compound	symmetry	system	functional	remark	result	measured
L12 LaSn$_3$	-	-	LDA	doubtful	density of states within about 0.2 eV of the Fermi level 0.601 states/eV per atom	-
bcc Cs	-	-	PBEsol	-	volume 108.3 Å³/atom	volume 110.45 Å³/atom (5 K, diffraction)
PdNi	Pmmn	spins ferromagnetic	PBE	-	density of states within about 0.4 eV of the Fermi level 1.510 states/eV per atom; spin polarisation near the Fermi level -63.24 %; largest spin moment on one atom 0.821 μB	-
NaLiNb$_2$O$_6$	R3	biaxial ε$_∥$ = +3.6%, (0001) plane	PBE	-	calculated band gap 3.03 eV	-
ordered Si$_{0.5}$Ge$_{0.25}$Sn$_{0.25}$	P-4m2	biaxial ε$_∥$ = -2.4%, (001) plane	PET-OMat-S (machine-learned potential)	-	energy relative to the unstrained cell 9.861 meV/atom; mean in-plane stress, positive in tension -2.740 GPa	-
MgFe$_3$O$_2$F$_6$	P2$_1$/c	-	PBE+U	-	lattice constant a 5.682 Å; lattice constant b 4.811 Å; lattice constant c 10.44 Å; β of the conventional cell 96.30 °	-
Pd2Au	Cmcm	-	LDA	-	density of states within about 0.2 eV of the Fermi level 1.247 states/eV per atom	-
TaNb$_2$AsO$_{10}$	Amm2	-	PBE	-	mean electron effective mass 2.62 m_e	-
ThFe$_2$	Fd-3m	3 GPa	LDA (VWN)	-	net magnetic moment 1.02 μB/atom	-
ordered In$_{0.5}$Ga$_{0.5}$N	Pna2$_1$	-	PBE	-	calculated smallest direct gap 0.512 eV	In0.5Ga0.5N (alloy, wurtzite, P63mc): band gap 1.75 eV (film, 295 K, optical absorption)
TlAlPAs	R3m	-	PBEsol+D3(BJ)	-	formation energy -0.07 eV/atom	-
CsRbAgSbCl6	F-43m	-	HSE06	-	calculated smallest direct gap 3.273 eV	-